Calculated properties

With DFT (LDA), we obtain for tetragonal V4TiSi3 (I4/mcm, tetragonal) ((001) in-plane biaxial strain of -1.2%) a volume of 12.5 Å³/atom.
Calculations on vacancy-ordered double perovskite Cs2SnCl6 (Fm-3m) with MACE-MPA-0 (machine-learned potential) yield a volume of 34.6 Å³/atom. In the lab, it shows a volume of 30.78 Å³/atom (diffraction).
With PET-OMAD-S (machine-learned potential), we obtain for indium antimonide-I a volume of 34.6 Å³/atom. In experiments on InSb (F-43m), the volume is 33.85 Å³/atom (diffraction).
With DFT (PBEsol), we obtain for hexagonal TiSiC2 (P6_3mc, hexagonal) a volume of 11.6 Å³/atom.
Calculations on CdZnSn2O6 (R3) (+1% biaxial strain in the (10-10) plane) with MACE-MPA-0+D3(BJ) (machine-learned potential) yield a volume of 12.5 Å³/atom.
Calculations on B2 CoAl with PET-OMat-S (machine-learned potential) yield a volume of 11.6 Å³/atom.
With GFN1-xTB (tight binding), we obtain for monoclinic Ge3Si5 (Cm, monoclinic) (under an applied pressure of 8 GPa) a volume of 21.1 Å³/atom.
With PBEsol+D3, we obtain for Ga2AsSb (P3m1) a volume of 25.7 Å³/atom.